Calculated properties

1. Al$_2$O$_3$ (Pnma): PET-MAD-S 1.6 (machine-learned potential) (remark: doubtful: a label or description may not fit the structure that was computed) volume 10.6 Å³ per atom [observed: Al2O3 (R-3c): volume = 8.47 Å³/atom (diffraction)]
2. LaPt$_2$Al$_2$ (P4/nmm): SevenNet-0 (machine-learned potential) G$_H$ 12.78 GPa, aggregate Young's modulus Y (VRH) 36.78 GPa, elastic stiffness constant C$_{11}$ 121.4 GPa, elastic stiffness constant C$_{12}$ 81.39 GPa, elastic stiffness constant C$_{13}$ 98.51 GPa, elastic stiffness constant C$_{33}$ 111.0 GPa
3. AgMnTiS$_4$ (Imma): r2SCAN volume 19.6 Å³ per atom
4. Co$_4$Si (I4/m), magnetic ordering: UUD: LDA (VWN) (remark: doubtful) ΔE with respect to the parallel-spin start 5.818 meV per Co atom